Calculations on SnPtCa (10-10) (P-62m) (6.4 Å slab) with PET-OMat-S (machine-learned potential) yield a γ_surf of 0.84 J m-2.

Calculations on the (100) surface of Sr2CuGe2O7 (P-421m) (4.1 Å film) with HSE06 yield a γ_surf of 0.86 J m-2.

With r2SCAN, we obtain for Ga2AuLa3 (110) (P4/mmm) (7.9 Å slab) a γ_surf of 0.87 J m-2.

Calculations on bcc iron (110) (Im-3m) (9.9 Å slab) with PET-OMat-S (machine-learned potential) yield a γ_surf of 2.58 J m-2. In experiments on Fe (Im-3m), the mean surface energy is 2.475 J/m² (extrapolated to 0 K, from the liquid's surface tension).

With PBEsol, we obtain for the (110) surface of MgPd5Al4 (P4/mmm) (4.3 Å film) a γ_surf of 1.44 J m-2.

Calculations on Al3Nb5 (101) (I4/mcm) (6.8 Å slab) with vdW-DF3-opt2 (remark: doubtful: it includes the strain energy of another functional's geometry) yield a γ_surf of 2.29 J m-2.

With r2SCAN, we obtain for Ta4CN3 (11-20) (P-6m2) (4.4 Å slab) a γ_surf of 3.35 J m-2.

Calculations on Ni2PdCoFe4 (100) (I4mm) (3.6 Å slab) with PBEsol yield a γ_surf of 2.54 J m-2.